In3Al2P4Sb in R3m by MN15 => calculated Eg (direct) 2.345 eV
monoclinic Tl2LaAcTe3Se in #12 by HSE => calculated Eg (direct) 2.018 eV, reciprocal of the direction-averaged inverse hole effective mass 0.285 mₑ
orthorhombic Li2O in #62 by DD-PBE0 => calculated Eg (direct) 8.940 eV, median ħω of optical transitions 13.00 eV
litharge (PbO), shear strain of +2.25% between the [100] and [001] directions by HISS => calculated Eg (direct) 3.714 eV, reciprocal of the direction-averaged inverse hole effective mass 2.488 mₑ; vs experimental value: unstrained PbO (P4/nmm): smallest direct gap = 2.84 eV (300 K, optical absorption)
trigonal ZnHg5Se5Te in #143, using the Cd5ZnSe5Te cell parameters by ωB97X => calculated Eg (direct) 4.209 eV
tetragonal HgLiTlTe2 in #119 by MS0 => calculated Eg (direct) 1.091 eV
triclinic C18H14O2Se2 in #2, under biaxial strain of -1.5% in the (010) plane by evGW0@r2SCAN => calculated Eg (direct) 2.384 eV
orthorhombic S in #63, pressurized to 3 GPa by r²SCAN => calculated Eg (direct) 1.258 eV